Simulation summary

When Cu3Se2 (P-421m) at ambient pressure is measured, the volume is 17.54 Å³/atom (diffraction). Cu3Se2 in R32 (at 16 GPa) was studied in HSE06, where its volume per atom equals 14.7 Å³/atom. Ti5Fe in Cmmm, #65 was studied in HSE06, where its volume per atom equals 15.6 Å³/atom.